compound	space group	case	theory	remark	result	experiment
BiO₃Sc	R-3	-	r²SCAN+D3(BJ)	without LO-TO splitting	top optical phonon 582 cm-1	-
ordered Mg₀.₂₅Zn₀.₇₅O	R-3m	under 2 GPa pressure	TPSS	-	theoretical band gap 1.67 eV	Mg0.25Zn0.75O (alloy, wurtzite, P63mc): band gap = 3.8 eV (film, 300 K, optical absorption)
LaSn₂	P-3m1	with the lattice vectors of SrSn₂	HSE	without LO-TO splitting	top optical phonon 117 cm-1	-
Al₄Ga₃Sb₇	I-4m2	-	LC-ωPBE	-	theoretical smallest direct gap 5.475 eV	-
Co₃TaTi₄	P4/mmm	under uniaxial strain of +0.8% in the [110] direction	r²SCAN	-	lowest optical phonon at the zone centre (negative if imaginary) 68.25 cm⁻¹	-
GeMgO₄Rb₂	I-4	-	GGA-PBEsol	-	volume 16.5 Å³/atom	-
Sc2B	P-3m1	-	rVV10	-	density of states within about 0.2 eV of the Fermi level 1.444 states/eV per atom; mean Fermi velocity 2.084 10⁵ m/s	-
Bi2Ga2STe5	R3m	-	r²SCAN+rVV10	-	lowest optical phonon at the zone centre (negative if imaginary) -39.49 cm⁻¹	-
AgSiSr	P6₃/mmc	-	GGA-PBEsol	-	phonon-limited resistivity at 300 K 34.6 μΩ cm	-
LuNbO₄	P2/c	-	DD-r²SCANH	-	theoretical smallest direct gap 5.992 eV	-
InSe	C2/m	biaxially strained by +0.75% in the (100) plane	rVV10	doubtful: it relaxed to a cell whose proportions differ from the given one's by over 8%; without LO-TO splitting	top optical phonon 201 cm-1	unstrained InSe (γ (3R), R3m): highest zone-centre phonon = 225 cm⁻¹ (single crystal, A1 nonpolar mode, Raman scattering)
Mo₂Nb₅V	C2	-	LDA	-	density of states within about 0.2 eV of the Fermi level 1.045 states/eV per atom	-
RbScGeCl6	P312	-	MACE-MPA-0 (machine-learned potential)	-	elastic constant C44 4.96 GPa; Poisson's ratio (Hill average) 0.338; longitudinal speed of sound in a polycrystal 2.913 km/s; transverse speed of sound in a polycrystal 1.440 km/s; elastic Debye temperature 150.1 K	-
LaPt₂Sn	R-3m	-	vdW-DF2	-	volume 25.1 Å³/atom	-
ZrTiCo2Cu2In2	P-4m2	-1.6% biaxial strain in the (110) plane	r²SCAN	-	lowest optical phonon at the zone centre (negative if imaginary) 55.43 cm⁻¹	-
Al₃Fe₄	I4/mmm	under uniaxial strain of +1.5% in the [001] direction	GGA-PBEsol	without LO-TO splitting	top optical phonon 370 cm-1	-